Computed values

With rVV10, we obtain for marshite (CuI) a volume of 28 Å³/atom. Experiment gives it a volume of 27.74 Å³/atom (diffraction). Calculations on LuNi2B2C in I4/mmm with hybrid DFT (HSE06) yield an energy of formation of -0.5 eV/atom. With RPBE, we obtain for tetragonal KBH4 in P42/nmc a lattice constant a of 4.934 Å and a lattice constant c of 6.907 Å. As measured, it has a = 4.684, c = 6.571 Å (diffraction). With rVV10, we obtain for triclinic Cs2In2(Te4O10)(TeO3)2 in P-1 a volume of 18 Å³/atom. In the lab, it shows a volume of 17.95 Å³/atom (298 K, diffraction). With rev-vdW-DF2, we obtain for D022 VNi3 a net moment of 0.0 μB/atom. With DFT (r2SCAN), we obtain for ThMn12-type TiBe12 an elastic constant C33 of 308 GPa, an elastic constant C44 of 138 GPa and an elastic constant C66 of 123 GPa. Calculations on YAP (YAlO3) with revPBE+D3 yield a lattice constant a of 5.337 Å, a lattice constant b of 7.389 Å and a lattice constant c of 5.180 Å. Measurements on it find a = 5.329, b = 7.37, c = 5.178 Å (single crystal, single-crystal X-ray diffraction, on the paper's own axes). Calculations on hexagonal Fe2(SeO3)3 in P63/m with vdW-DF3-opt2 yield a spin moment of Fe of 3.61 μB. Calculations on tetragonal NiTa2O6 in P42/mnm with B3LYP (remark: in its own antiferromagnetic order) yield a net moment of 0.0 μB/atom. With hybrid DFT (HSE06), we obtain for chalcocyanite (CuSO4) (based on the r²SCAN + U crystal structure) (remark: on the structure from r²SCAN+U) an electronic permittivity of 3.01. With DFT (r2SCAN), we obtain for orthorhombic Ni3B in Pnma an energy of formation of -0.2 eV/atom. As measured, Ni3B (Pnma) has a formation enthalpy of -88.9 kJ/mol (orthorhombic, 298 K). With DFT (PBEsol), we obtain for monoclinic Ga2Se3 a volume of 24 Å³/atom. Experiment gives it a volume of 24.56 Å³/atom (diffraction). With HSEsol, we obtain for cubic LaV2Al20 in Fd-3m an energy of formation of -0.3 eV/atom. Calculations on double perovskite Cs2NaFeCl6 in Fm-3m with DFT-LDA (remark: the highest polar mode's) yield a TO phonon at Γ of 261 cm⁻¹. Calculations on tetragonal TlInTe2 (structure from r2SCAN with the rVV10 vdW correction) with PBE0 yield a calculated band gap of 1.5 eV. When it is measured, the band gap is 0.86 eV (indirect). Calculations on åkermanite (Ca2MgSi2O7) with DFT (PBEsol) yield an energy of formation of -3.0 eV/atom. Experimentally, it has a formation enthalpy of -3877.2 kJ/mol (akermanite, 298 K).